Compound & Space group & Case & Method & Remark & Result & experiment \\
\hline
WMo$_3$S$_6$Se$_2$ & Cm, #8 & at 2 GPa & PBE+D3(BJ) & - & volume 17.3 Å³ per atom & - \\
wurtzite GaP & P6$_3$mc, #186 & - & LDA & - & directionally averaged hole effective mass (harmonic mean) 0.249 m_e; G$_{Hill}$ 52.23 GPa; VRH Young's modulus 131.8 GPa; single-crystal elastic constant C11 168.7 GPa; single-crystal elastic constant C12 61.36 GPa & GaP (F-43m): hole mass 0.5 m_e (298 K), shear modulus 56 GPa (polycrystal, 298 K), Young's modulus 140 GPa \\
WMoS$_6$ & Pmma, #51 & - & PBEsol & doubtful: it relaxed to a cell whose proportions differ from the given one's by over 8% & D(E) averaged from about 0.4 eV below to about 0.4 eV above E$_F$ 0.297 states/eV per atom & - \\
Nb3Mo5 & C2/m & - & LDA & - & calculated bandgap energy 0.00 eV & - \\
Mn$_4$PdO$_5$ & P2/m, #10 & - & PBE+U & - & volume 12.8 Å³ per atom & - \\
K$_6$ZnSe$_4$ & P6$_3$mc, #186 & at 1 GPa & r2SCAN & - & volume 31.0 Å³ per atom & - \\
LiAlF$_4$ & R$\bar{3}$m, #166 & - & LDA & doubtful: it includes the strain energy of another functional's geometry & enthalpy of formation -3.30 eV atom⁻¹ & - \\
rutile IrO$_2$ & - & uniaxially strained by -4.5% along [001] & optB88-vdW & - & D(E) averaged from about 0.2 eV below to about 0.2 eV above E$_F$ 0.525 states/eV per atom; strain energy E$_s$ 32.47 meV atom⁻¹; uniaxial stress σ (positive in tension) -19.83 GPa & - \\
InAgP2O6 & C2 & - & MACE-MPA-0+D3(BJ) (machine-learned potential) & - & volume 13.9 Å³ per atom & - \\
1T-TiSe$_2$ & P$\bar{3}$m1, #164 & - & r2SCAN+rVV10 & - & volume 22.1 Å³ per atom & volume 21.60 Å³/atom (diffraction) \\
Lu$_2$Si$_2$O$_7$ & P2$_1$/m, #11 & - & HSE06 & - & calculated minimum direct energy gap 6.996 eV & Lu2Si2O7 (C2/m): optical gap 7.15 eV (10 K, exciton peak in synchrotron VUV luminescence excitation) \\
LaSbRu2O6 & R3 & - & PBE & - & D(E) averaged from about 0.2 eV below to about 0.2 eV above E$_F$ 0.686 states/eV per atom & - \\
W$_2$Mo$_2$S$_3$Se$_5$ & P3m1, #156 & - & optB88-vdW & - & volume 20.2 Å³ per atom & - \\
HgIn2Te4 & C2 & - & PBEsol & - & volume 34.4 Å³ per atom & HgIn2Te4 (I-4): volume 33.81 Å³/atom (diffraction) \\
Au$_2$Ni$_3$Sn$_2$ & Cm, #8 & uniaxially strained by -1.6% along [010] & PBE & - & volume 16.9 Å³ per atom & - \\
GaAlNAs & Pmc2$_1$, #26 & - & MACE-MPA-0 (machine-learned potential) & doubtful: it relaxed to a cell whose proportions differ from the given one's by over 8%; without LO-TO splitting & top zone-centre optical mode 576 cm⁻¹ & - \\
Fe$_{12}$Pt$_3$Pd & I4/mmm, #139 & - & MACE-MPA-0 (machine-learned potential) & - & single-crystal elastic constant C44 88.19 GPa; Poisson's ratio (Voigt–Reuss–Hill average) 0.373; polycrystalline longitudinal elastic wave velocity v$_l$ 4.500 km s⁻¹; transverse wave speed c$_T$ in a polycrystalline solid 2.022 km s⁻¹; Debye temperature from elastic constants 288.4 K & - \\
SbNbTe$_4$ & P$\bar{6}$m2, #187 & - & PBE & - & calculated bandgap energy 0.00 eV & - \\
NiFe & Pmmn & +1% biaxial strain in the (001) plane & PET-OMat-S (machine-learned potential) & - & volume 11.4 Å³ per atom & unstrained NiFe (P4/mmm): volume 11.49 Å³/atom (diffraction) \\
RbAlSiO$_4$ & P6$_3$, #173 & - & SevenNet-l3i5 (machine-learned potential) & - & G$_{Hill}$ 39.38 GPa; VRH Young's modulus 97.43 GPa; single-crystal elastic constant C11 101.1 GPa; single-crystal elastic constant C12 28.11 GPa; single-crystal elastic constant C13 33.00 GPa; single-crystal elastic constant C33 187.6 GPa & - \\
MnCoPtNi5 & Pmmm & -1.5% biaxial strain in the (001) plane, other dimensions held & PET-OMat-S (machine-learned potential) & - & strain energy E$_s$ 7.205 meV atom⁻¹; average in-plane normal stress (+ tensile, − compressive) -6.703 GPa & - \\
fcc Ni & - & - & WC & - & total magnetic moment per atom 0.64 μ_B/atom & saturation moment per atom 0.606 μB (extrapolated to 0 K) \\
hexagonal LaBr$_3$ & - & (0001) biaxial strain, ε = -1.2% & PBEsol & - & calculated bandgap energy 3.25 eV & unstrained LaBr3 (P63/m): band gap 5.9 eV \\
Tl$_3$BiF$_6$ & Fm$\bar{3}$m, #225 & at 2 GPa & SevenNet-0 (machine-learned potential) & - & volume 22.2 Å³ per atom & - \\